Simulation summary

| crystal | symmetry | case | method | volume per atom [A^3/atom] | experimental value |
|---|---|---|---|---|---|
| LaNi2Ge | Cmcm | +1.6% biaxial strain in the (001) plane | CHGNet 0.3.0 (machine-learned potential) | 18 | - |
| Al6Ga2Rh | P-62m | - | DFT (PBEsol) | 16 | - |
| TiAlAgSe4 | I-4 | - | PET-OMAD-S (machine-learned potential) | 25 | - |
| SiSe2 | P-3m1 | - | rVV10 | 22 | SiSe2 (Ibam): volume = 28.25 Å³/atom (diffraction) |
| Ni7ZnAg2Ca2 | Pm | - | r²SCAN+rVV10 | 14 | - |
| Nb4GaC2P | P-6m2 | at 3 GPa | DFT (r2SCAN) | 14 | - |
| SnNi4Pt3 | C2/m | - | PET-OMat-S (machine-learned potential) | 14 | - |
| Cd4SSe2Te | R3m | - | hybrid DFT (HSE06) | 24 | - |
| Al5Ni4Pt | P4/m | - | DFT (PBEsol) | 12 | - |
| InAlPt | P4/nmm | +0.75% uniaxial strain along [100] | r²SCAN-L | 20 | - |
| Cd2SeTe | P3m1 | +1% biaxial strain in the (11-20) plane | hybrid DFT (HSE06) | 32 | - |
| AuZrF6 | Fm-3m | - | DFT (PBEsol) | 19 | - |
| Sr4SbNBr2 | P2_1/m | - | DFT (PBEsol) | 31 | - |
| CuPd6Nb | Cmmm | P4/mmm order | DFT (r2SCAN) | 15 | - |
| Ti3TaCo4Al4 | Pmm2 | - | DFT (PBEsol) | 13 | - |
| C30H20OTe | P-1 | - | r²SCAN+D3(BJ) | 10 | - |